Formula & Space group & Case & Method & Remark & Result & experiment \\
\hline
Sr2PbHfO6 & P4/mmm, #123 & - & MACE-MPA-0 (machine-learned potential) & - & lowest optical phonon at the zone centre (negative if imaginary) -88.10 cm⁻¹ & - \\
YSc2Al2N5 & R3m & at 3 GPa & LDA & - & theoretical smallest direct gap 1.199 eV & - \\
WReO6 & P4/mmm, #123 & - & PBEsol & - & density 7.122 g/cm³; mean distance to the nearest neighbour 1.886 Å; lattice constant a 3.787 Å; lattice constant c 7.577 Å; mean distance from the Re site to its 5 nearest neighbours 1.886 Å & - \\
CdSn2Te3 & P-3m1, #164 & with the lattice vectors of CdGe2Te3 & rSCAN & - & theoretical band gap 0.00 eV & - \\
B2 NiAl & Pm-3m & - & PBEsol & - & elastic constant C44 128.2 GPa; Poisson's ratio (Hill average) 0.302; longitudinal speed of sound in a polycrystal 6.778 km/s; transverse speed of sound in a polycrystal 3.611 km/s; elastic Debye temperature 528.6 K & C44 = 112.1 GPa (B2), Poisson's ratio = 0.313 (polycrystal, 295 K) \\
KLaZr2O6 & I-42m, #121 & biaxially strained by +4.5% in the (100) plane & PBE0@PBE & - & theoretical smallest direct gap 6.186 eV & - \\
Ag5NBr2 & R-3m, #166 & - & r²SCAN & - & volume 20.9 Å³/atom & - \\
Mg4Zn3O7 & R-3m, #166 & uniaxial strain ε = +0.75% along [0001] & LDA & - & hole mass (harmonic mean over directions) 1.178 m_e & - \\
Hf3ZrO8 & I-42m, #121 & - & PBEsol & - & electron effective mass 0.81 m_e & - \\
tetragonal SrZrO3 & I4/mcm & - & rigid-ion Morse (force field) & - & energy relative to the Pm-3m structure -15.24 meV/atom & - \\
VNiSi & F-43m & - & LDA & - & density of states within about 0.2 eV of the Fermi level 1.394 states/eV per atom; mean Fermi velocity 1.461 10⁵ m/s; spin polarisation near the Fermi level 69.96 %; largest spin moment on one atom 0.604 μB & - \\
Pb5CdTe6 & C2/m & -1% uniaxial strain along [100] & PBEsol & - & lattice constant a 7.718 Å; lattice constant b 13.54 Å; lattice constant c 7.851 Å; density 8.218 g/cm³; mean distance to the nearest neighbour 3.110 Å; shortest distance from Cd to its first shell of neighbours 3.052 Å & - \\
CsKSnN2 & P-4m2, #115 & - & PBE & doubtful: it includes the strain energy of another functional's geometry & formation energy 0.81 eV/atom & - \\
HfSnSi2O8 & Pmmm, #47 & - & TASK & - & theoretical smallest direct gap 3.525 eV & - \\
InGaBi2 & P4/mmm, #123 & biaxially strained by +1.5% in the (001) plane & PBE & - & strain normal to the (001) plane -1.726 % & - \\
BiSbN2Cl2 & Cmmm & at 1.5 GPa & PBE & - & longest distance from N to its first shell of neighbours 2.292 Å; change in volume -2.148 % & - \\